Simulation summary

## BeTe (beryllium telluride) (space group P4_2/mnm), under 2 GPa pressure
r2SCAN results
unit-cell parameter a: 6.800 Å
unit-cell parameter c: 3.983 Å
density ρ: 4.927 g/cm3
average nearest-neighbour interatomic distance: 2.403 Å
minimum first-shell distance around Te: 2.403 Å
longest Te bond length in the first coordination shell: 2.454 Å
experiment: BeTe (zincblende, F-43m) at ambient pressure: density 5.09 g/cm³ (calculated density)

## CsKBe2Br6 (space group Cm), -0.75% biaxial strain in the (100) plane
r2SCAN results
unit-cell parameter a: 14.21 Å
lattice constant b: 7.366 Å
unit-cell parameter c: 6.121 Å
density ρ: 3.471 g/cm3
average nearest-neighbour interatomic distance: 2.426 Å
minimum first-shell distance around Br: 2.144 Å

## ordered CuGaS0.5Te1.5 (space group C2)
HSE06 results
unit-cell parameter a: 12.95 Å
lattice constant b: 5.909 Å
unit-cell parameter c: 5.877 Å
density ρ: 5.606 g/cm3
average nearest-neighbour interatomic distance: 2.434 Å
cell angle beta (conventional cell): 116.1 degrees

## Sc3Zr2TiCo6 (space group Cmmm), +2.4% biaxial strain in the (001) plane
r2SCAN results
remark: doubtful
unit-cell parameter a: 4.542 Å
lattice constant b: 13.63 Å
unit-cell parameter c: 6.234 Å
density ρ: 6.184 g/cm3
average nearest-neighbour interatomic distance: 2.702 Å
minimum first-shell distance around Ti: 2.670 Å

## NiAs-type BaO (space group P63/mmc), -2% biaxial strain in the (11-20) plane
HSE06 results
unit-cell parameter a: 3.743 Å
unit-cell parameter c: 6.463 Å
density ρ: 6.372 g/cm3
average nearest-neighbour interatomic distance: 2.680 Å
minimum first-shell distance around O: 2.680 Å
longest O bond length in the first coordination shell: 2.733 Å
experiment: unstrained BaO (Fm-3m): density 5.992 g/cm³

## CrB-type nickel monoboride
r2SCAN results
unit-cell parameter a: 2.918 Å
lattice constant b: 7.307 Å
unit-cell parameter c: 2.963 Å
density ρ: 7.307 g/cm3
average nearest-neighbour interatomic distance: 1.934 Å
experiment: a = 2.925, b = 7.396, c = 2.966 Å (diffraction, on the paper's own axes), density 7.17 g/cm³ (orthorhombic, theoretical density from lattice)

## Al1 Ba1 Ga1 Se4 (space group Ama2), under uniaxial strain of -1.5% in the [001] direction
r2SCAN results
unit-cell parameter a: 11.53 Å
lattice constant b: 11.48 Å
unit-cell parameter c: 6.158 Å
density ρ: 4.482 g/cm3
average nearest-neighbour interatomic distance: 2.535 Å
minimum first-shell distance around Ga: 2.396 Å

## 3R-tantalum(IV) sulfide, under uniaxial strain of -1% in the [0001] direction
r²SCAN+D3(BJ) results
unit-cell parameter a: 3.320 Å
unit-cell parameter c: 18.13 Å
density ρ: 7.054 g/cm3
average nearest-neighbour interatomic distance: 2.465 Å
minimum first-shell distance around Ta: 2.464 Å
longest Ta bond length in the first coordination shell: 2.466 Å
experiment: unstrained TaS2 (3R, R3m): a = 3.32, c = 17.9 Å; unstrained TaS2 (hexagonal, P63/mmc): density 6.86 g/cm³

## AgAlTe2 (silver aluminium telluride) (space group Pmn2_1), ε_biax = +0.8% in the (100) plane
r2SCAN results
unit-cell parameter a: 4.396 Å
lattice constant b: 8.991 Å
unit-cell parameter c: 6.339 Å
density ρ: 5.170 g/cm3
average nearest-neighbour interatomic distance: 2.622 Å
minimum first-shell distance around Al: 2.522 Å

## SiSn (space group Imm2)
r2SCAN results
unit-cell parameter a: 4.249 Å
lattice constant b: 7.355 Å
unit-cell parameter c: 7.322 Å
density ρ: 4.261 g/cm3
average nearest-neighbour interatomic distance: 2.482 Å
minimum first-shell distance around Si: 2.371 Å

## Al1 C2 Si1 Ti4 (space group P-6m2)
r2SCAN results
unit-cell parameter a: 3.051 Å
unit-cell parameter c: 13.25 Å
density ρ: 4.205 g/cm3
average nearest-neighbour interatomic distance: 2.275 Å

## ordered MgSnP1.5As0.5 (space group C2), ε_biax = +0.75% in the (001) plane
HSE06 results
unit-cell parameter a: 13.10 Å
lattice constant b: 5.971 Å
unit-cell parameter c: 5.927 Å
density ρ: 3.653 g/cm3
average nearest-neighbour interatomic distance: 2.541 Å
minimum first-shell distance around As: 2.600 Å

## F2 H4 P2 Sn1 (space group C2/m), ε_biax = -2% in the (001) plane
r²SCAN+D3(BJ) results
unit-cell parameter a: 12.03 Å
lattice constant b: 3.919 Å
unit-cell parameter c: 5.537 Å
density ρ: 2.930 g/cm3
average nearest-neighbour interatomic distance: 1.599 Å
minimum first-shell distance around H: 1.405 Å

## Ga1 Nb1 O6 Sr2 (space group I4/m)
HSE06 results
unit-cell parameter a: 5.553 Å
unit-cell parameter c: 7.911 Å
density ρ: 5.907 g/cm3
average nearest-neighbour interatomic distance: 2.105 Å
experiment: a = 5.575 Å (X-ray powder diffraction)

## Be3ZnSe4 (space group P-43m), at 10 GPa
r2SCAN results
unit-cell parameter a: 5.108 Å
density ρ: 5.087 g/cm3
average nearest-neighbour interatomic distance: 2.195 Å

## NaLi3Te2 (space group P-4m2)
PBEsol results
unit-cell parameter a: 4.723 Å
unit-cell parameter c: 6.685 Å
density ρ: 3.329 g/cm3
average nearest-neighbour interatomic distance: 2.871 Å

## alpha-lithium iodate
r2SCAN results
unit-cell parameter a: 5.476 Å
unit-cell parameter c: 5.143 Å
density ρ: 4.521 g/cm3
average nearest-neighbour interatomic distance: 1.864 Å
experiment: a = 5.478, c = 5.17 Å (diffraction), density 4.5 g/cm³ (α, hexagonal, 293 K)

## Nb4 W1 (space group P-1)
PBEsol results
unit-cell parameter a: 3.229 Å
lattice constant b: 5.386 Å
unit-cell parameter c: 5.393 Å
density ρ: 10.81 g/cm3
average nearest-neighbour interatomic distance: 2.782 Å
mean W–neighbor distance (8 nearest neighbors): 2.783 Å

## Al2ZrO5 (space group Cmcm), +0.5% biaxial strain in the (001) plane
r2SCAN results
unit-cell parameter a: 3.651 Å
lattice constant b: 9.583 Å
unit-cell parameter c: 10.24 Å
density ρ: 4.174 g/cm3
average nearest-neighbour interatomic distance: 1.888 Å
minimum first-shell distance around O: 1.820 Å

## Au3 In1 Sc4 (space group R-3m)
r2SCAN results
unit-cell parameter a: 4.840 Å
unit-cell parameter c: 23.75 Å
density ρ: 9.155 g/cm3
average nearest-neighbour interatomic distance: 2.885 Å
minimum first-shell distance around In: 3.015 Å
longest In bond length in the first coordination shell: 3.300 Å

## In2GaP2As (space group I-4m2)
r2SCAN results
unit-cell parameter a: 4.105 Å
unit-cell parameter c: 17.56 Å
density ρ: 4.897 g/cm3
average nearest-neighbour interatomic distance: 2.492 Å
minimum first-shell distance around P: 2.417 Å
longest P bond length in the first coordination shell: 2.550 Å

## SiO2 (space group C2221), +1.5% uniaxial strain along [001]
r2SCAN results
unit-cell parameter a: 4.963 Å
lattice constant b: 8.777 Å
unit-cell parameter c: 8.334 Å
density ρ: 2.199 g/cm3
average nearest-neighbour interatomic distance: 1.608 Å
minimum first-shell distance around O: 1.604 Å
experiment: SiO2 (C2221): a = 5.034, b = 8.755, c = 8.212 Å (diffraction, on the paper's own axes); unstrained SiO2 (α-tridymite, C2221): density 2.26 g/cm³ (natural mineral)

## Fe1 Sb1 V1 (space group P6_3/mmc)
PBEsol results
unit-cell parameter a: 4.337 Å
unit-cell parameter c: 5.197 Å
density ρ: 8.965 g/cm3
average nearest-neighbour interatomic distance: 2.536 Å

## GaPSe4 (space group P-42c), at 1.5 GPa
HSE06+D3 results
unit-cell parameter a: 6.022 Å
unit-cell parameter c: 8.671 Å
density ρ: 4.400 g/cm3
average nearest-neighbour interatomic distance: 2.245 Å
minimum first-shell distance around Se: 2.215 Å
longest Se bond length in the first coordination shell: 2.396 Å